First-principles data

When monoclinic ordered Zr<sub>0.5</sub>Ti<sub>0.5</sub>S<sub>2</sub> (space group P2/m, No. 10) (biaxial ε<sub>∥</sub> = +1.5%, (100) plane) is calculated with optB88-vdW, the volume is 21.8 Å3/atom.
We ran MACE-MPA-0 (machine-learned potential) on triclinic AuPd<sub>4</sub>Mn (space group P-1, No. 2) and found that its volume is 15.8 Å3/atom.
We ran MS2 on hexagonal ordered Na<sub>0.75</sub>Li<sub>0.25</sub>AlC (space group P-6m2, No. 187) and found that its volume is 14.8 Å3/atom.
When tetragonal Au<sub>2</sub>Zr<sub>3</sub> (space group I4/mmm, No. 139) is calculated with r²SCAN, the volume is 20.6 Å3/atom.
We ran r2SCAN+rVV10 on 1T-SnSe<sub>2</sub> (biaxial ε<sub>∥</sub> = +0.75%, (10-10) plane) and found that its volume is 26.7 Å3/atom. In the lab, unstrained SnSe2 (P-3m1) shows a volume of 25.64 Å³/atom (diffraction).
We ran HSE06+D3 on triclinic C<sub>17</sub>H<sub>22</sub>B<sub>10</sub> (space group P-1, No. 2) (at 2 gigapascals) and found that its volume is 8.1 Å3/atom. As measured, C17H22B10 (P-1) at ambient pressure has a volume of 9.63 Å³/atom (293 K, diffraction).
We ran r²SCAN on In2S3 (space group R-3c) (+0.5% uniaxial strain along [11-20]) and found that its volume is 22.3 Å3/atom. In the lab, unstrained In2S3 (R-3c) shows a volume of 21.83 Å³/atom (diffraction).
We ran PET-OMAD-S (machine-learned potential) on monoclinic In<sub>5</sub>Cu<sub>2</sub>Ag (space group Cm, No. 8) (biaxial ε<sub>∥</sub> = -2.4%, (001) plane) and found that its volume is 19.9 Å3/atom.
We ran GGA-PBEsol on Ta2Nb4As3Bi3 (space group Cm) and found that its volume is 19.7 Å3/atom.
We ran GGA-PBEsol on tetragonal Co<sub>4</sub>FeRe<sub>5</sub> (space group P4/mmm, No. 123) (remark: doubtful) and found that its volume is 12.4 Å3/atom.
We ran r2SCAN+D3(BJ) on monoclinic C<sub>14</sub>H<sub>8</sub>S<sub>6</sub> (space group P2<sub>1</sub>/c, No. 14) (at 2 gigapascals) and found that its volume is 11.5 Å3/atom. Measurements on C14H8S6 (P21/c) at ambient pressure find a volume of 13.42 Å³/atom (298 K, diffraction).
When rhombohedral AlLiO<sub>2</sub> (space group R3m, No. 160) is calculated with GGA-PBEsol, the volume is 10.1 Å3/atom. Experimentally, AlLiO2 (P41212) has a volume of 10.52 Å³/atom (diffraction).